First-principles data

formula & space group & case & observed & theory & remark & result \\
\hline
AlIn5As6 & P1 & Zn(In) center (site 2 of 5), 1/10 substitution & - & vdW-DF & doubtful: it includes the strain energy of another functional's geometry & substitution energy E_sub 0.50 eV \\
Al2InYGa2N6 & Cm & - & - & DFT (PBEsol) & doubtful: the cell and its end members may not have kept one structure & excess enthalpy over a mechanical mixture of C2/m GaInAlN3 and C2/m GaYAlN3 -1.286 meV/atom \\
Si2CGe & Cm & As(Ge) center (site 1 of 2), doped with 12.5% arsenic & - & DFT (PBEsol) & - & lattice parameter along the a axis 11.37 Å; unit cell dimension b 3.424 Å; lattice parameter c 6.208 Å; average bond length at the dopant site (4 nearest neighbors) 2.381 Å; relative change in volume per atom -0.097 % \\
TaTi2Se6 & - & sheet & - & r2SCAN meta-GGA & - & lattice parameter along the a axis 3.545 Å; unit cell dimension b 18.43 Å; height difference Δz between the highest and lowest atoms 3.144 Å \\
rhombohedral graphite (C) & R-3m & sheet, 3 layers & - & rVV10 & - & average nearest-neighbor distance ⟨dNN⟩ 1.426 Å; height difference Δz between the highest and lowest atoms 6.808 Å; mean spacing of neighbouring layers 3.404 Å \\
W3GeSi5 & Imm2 & As(Si) center (next to 5 Si and 5 W), 1/15 substitution & - & DFT (PBE) & - & substitution energy E_sub 1.21 eV \\
ZrGe2Si3N8 & Pm & - & - & MACE-MPA-0 (machine-learned potential) & - & polycrystalline shear wave velocity 3.112 km/s; ΘD (elastic) 452.9 K \\
GeSb2SeTe3 & R3m & isolated sheet, 1 monolayer & - & rVV10 & doubtful: it includes the strain energy of another functional's geometry & E_form -0.04 eV per atom \\
zinc blende GaAs & F-43m & (110) surface, 10.1 Å thin film & ionisation energy 5.5 eV (zinc blende, single crystal, (110) face, cleaved in UHV) & HSE06 hybrid DFT & - & IP 5.32 eV \\
GaInPAs & P3m1 & Hg(In) center (next to 3 As and 1 P), 1/8 substitution & - & DFT (PBE) & doubtful: it includes the strain energy of another functional's geometry & substitution energy E_sub 1.05 eV \\
simple cubic Si & - & - & Si (phase not stated): band gap 1.12 eV (298 K, indirect, bulk) & revPBE & - & theoretical Eg 0.00 eV \\
Li3Cl2I & I4/mmm & - & - & DFT (PBEsol) & - & E_form -1.66 eV per atom \\
alpha-Sr2CrO4 & I4/mmm & (001) surface, 6.4 Å film & - & DFT (PBEsol) & doubtful: it includes the strain energy of another functional's geometry & specific surface energy 0.67 J/m2 \\
β-Ge3N4 & - & neutral N(i) center, 28-atom host supercell & - & HSE06@PBE & - & theoretical largest Eg near the Fermi energy 1.798 eV; theoretical ε(lowest unoccupied) − ε(highest occupied) 1.798 eV; total magnetization of the cell 1 μB; largest local magnetic moment (spin contribution) 0.172 μB \\
GeSi2N4 & Pm & neutral v(Ge) center (site 1 of 2), 28-atom host supercell & - & DFT (PBE) & - & total magnetization of the cell 4 μB; largest local magnetic moment (spin contribution) 0.661 μB \\
ordered Sc0.5Al0.5N & P4/mmm & (110) surface, 8.6 Å thin film & - & DFT-LDA & - & theoretical direct gap Eg,dir 1.261 eV \\
sudburyite (PdSb) & P63/mmc & neutral Pd vacancy, 32-atom cell, Sb-rich & - & PET-OMat-S (machine-learned potential) & - & E_f 0.17 eV \\
GaAl4As5 & Imm2 & (100) surface, 6.1 Å film & - & RPBE & - & IP 5.13 eV \\
NiFe & P-6m2 & (11-20) surface, 4.9 Å film & - & DFT (PBE) & - & specific surface energy 2.60 J/m2 \\
ZrSSe & P3m1 & neutral S(Se) center (site 1 of 3), vs. pure elements, 36 atoms/cell & - & r2SCAN+rVV10 & doubtful: it includes the strain energy of another functional's geometry & E_f -0.48 eV \\
K2AgTaS4 & Fddd & - & a = 5.929, b = 13.197, c = 22.645 Å (diffraction, on the paper's own axes) & DFT (PBE) & - & lattice parameter along the a axis 5.971 Å; unit cell dimension b 13.52 Å; lattice parameter c 23.14 Å; theoretical density 3.522 g/cm3; average nearest-neighbor distance ⟨dNN⟩ 2.608 Å; smallest interatomic separation 2.301 Å \\
stishovite (SiO2) & P42/mnm & (110) surface, 8.9 Å film & bulk SiO2 (P42/mnm): optical gap 8.75 eV (single crystal, 290 K, optical absorption threshold) & DFT (PBEsol) & - & theoretical direct gap Eg,dir 3.500 eV \\
InGaAlP3 & P3m1 & - & - & DFT (PBEsol) & - & volume 21.9 A^3/atom \\
Co2MoVSi2 & P-4m2 & neutral Co(V) center, vs. pure elements, 24 atoms/cell & - & DFT (PBE) & - & E_f 0.71 eV \\